{"formula": "In3Ga3Sb4As2", "sg": "No. 156", "xc": "DFT-PBEsol", "remark": "without LO-TO splitting", "highest phonon wavenumber at q = 0 (without LO–TO splitting) [cm⁻¹]": 221}
{"formula": "α-MgCl2", "sg": "R-3m", "case": "+5.4% shear strain between [1-100] and [11-20]", "xc": "HSE06+D3", "remark": "without LO-TO splitting", "highest phonon wavenumber at q = 0 (without LO–TO splitting) [cm⁻¹]": 357}
{"formula": "YFI2", "sg": "P63/mmc", "xc": "r2SCAN+D3(BJ)", "remark": "without LO-TO splitting", "highest phonon wavenumber at q = 0 (without LO–TO splitting) [cm⁻¹]": 300}
{"formula": "PtNi7", "sg": "No. 225", "xc": "DFT-r2SCAN", "remark": "without LO-TO splitting", "highest phonon wavenumber at q = 0 (without LO–TO splitting) [cm⁻¹]": 299}
{"formula": "rutile GeO2", "sg": "P42/mnm", "xc": "DFT-HSE06", "remark": "without LO-TO splitting", "highest phonon wavenumber at q = 0 (without LO–TO splitting) [cm⁻¹]": 866, "observed": "highest zone-centre phonon 870 cm⁻¹ (rutile, B2g Raman)"}
{"formula": "W2Ta3", "sg": "C2/m", "xc": "DFT-r2SCAN", "remark": "without LO-TO splitting", "highest phonon wavenumber at q = 0 (without LO–TO splitting) [cm⁻¹]": 184}
{"formula": "Cs2CuInCl6", "sg": "No. 225", "xc": "DFT-r2SCAN", "remark": "without LO-TO splitting", "highest phonon wavenumber at q = 0 (without LO–TO splitting) [cm⁻¹]": 255}
{"formula": "HfZrSe3Te", "sg": "P3m1", "xc": "r2SCAN+rVV10", "remark": "without LO-TO splitting", "highest phonon wavenumber at q = 0 (without LO–TO splitting) [cm⁻¹]": 255}
{"formula": "Sn3TaC", "sg": "No. 221", "xc": "SevenNet-l3i5 (machine-learned potential)", "remark": "without LO-TO splitting", "highest phonon wavenumber at q = 0 (without LO–TO splitting) [cm⁻¹]": 438}
{"formula": "Mo2Pd5Ir", "sg": "No. 38", "xc": "DFT-r2SCAN", "remark": "without LO-TO splitting", "highest phonon wavenumber at q = 0 (without LO–TO splitting) [cm⁻¹]": 231}
{"formula": "MgCd4O5", "sg": "No. 87", "case": "-1% (100) biaxial strain", "xc": "DFT-r2SCAN", "remark": "without LO-TO splitting", "highest phonon wavenumber at q = 0 (without LO–TO splitting) [cm⁻¹]": 452}
{"formula": "MgV2O6", "sg": "No. 12", "case": "-1.6% (001) biaxial strain", "xc": "DFT-PBEsol", "remark": "doubtful: this method may have relaxed the cell to another structure than the given one; without LO-TO splitting", "highest phonon wavenumber at q = 0 (without LO–TO splitting) [cm⁻¹]": 1003, "observed": "unstrained MgV2O6 (monoclinic brannerite-type, C2/m): highest zone-centre phonon 922 cm⁻¹ (powder, 300 K, Raman)"}